Calculated properties

[r²SCAN+D3(BJ)] C28H30O2S2 (P-1), at 1.5 GPa: unit-cell edge length a = 4.755 Å, lattice parameter b = 7.591 Å, cell length c = 14.69 Å, density = 1.472 g cm⁻³, mean distance to the closest neighbouring atom = 1.165 Å, shortest S–neighbor distance in the first coordination shell = 1.695 Å; vs observed: C28H30O2S2 (P-1): a = 5.118, b = 7.873, c = 15.815 Å (single crystal, 293 K, single-crystal X-ray diffraction, on the paper's own axes)